DFT results

According to r²SCAN+rVV10, AgInSiS4 in #82 has a shear modulus of 14 GPa and a Young's modulus of 38 GPa.
At the r²SCAN+rVV10 level, ordered Mg0.2Hg0.8S in #82 shows a shear modulus of 14 GPa and a Young's modulus of 40 GPa.
According to DFT (r2SCAN), ScIrGe in #62 has a shear modulus of 78 GPa and a Young's modulus of 202 GPa.
At the DFT (r2SCAN) level, In2Te2Se in #9 shows a shear modulus of 12 GPa and a Young's modulus of 29 GPa.
At the DFT (r2SCAN) level, Sc3N2S in P-3m1 shows a shear modulus of 122 GPa and a Young's modulus of 295 GPa.
According to r²SCAN+rVV10, Rb2SeS2 in #36 has a shear modulus of 12 GPa and a Young's modulus of 29 GPa.
At the DFT (r2SCAN) level, ordered Zr0.5Ti0.5Zn in #123 shows a shear modulus of 57 GPa and a Young's modulus of 148 GPa.
According to r²SCAN+U, A-site-ordered perovskite CaCu3Ti4O12 has a shear modulus of 124 GPa and a Young's modulus of 314 GPa. In experiments on it, the Young's modulus is 256 GPa (powder, instrumented indentation).
According to r²SCAN+rVV10, ThHf4N6 in #63 has a shear modulus of 135 GPa and a Young's modulus of 341 GPa.
At the DFT (r2SCAN) level, BaLu2O4 in #62 shows a shear modulus of 71 GPa and a Young's modulus of 181 GPa.
According to DFT (r2SCAN), NdCu2Si2 in #139 has a shear modulus of 80 GPa and a Young's modulus of 197 GPa.
According to r²SCAN+rVV10, Bi4CdSe7 in #164 has a shear modulus of 20 GPa and a Young's modulus of 52 GPa.
According to DFT (r2SCAN), Hf2Nb2C3 in C2/m has a shear modulus of 146 GPa and a Young's modulus of 357 GPa.
According to DFT (r2SCAN), Ca5Sn2 in #66 has a shear modulus of 19 GPa and a Young's modulus of 48 GPa.
At the r²SCAN+U level, Cr2O(PO4) in #15 shows a shear modulus of 80 GPa and a Young's modulus of 207 GPa.
At the DFT (r2SCAN) level, dolomite-type BaTi(BO3)2 in #148 shows a shear modulus of 47 GPa and a Young's modulus of 124 GPa.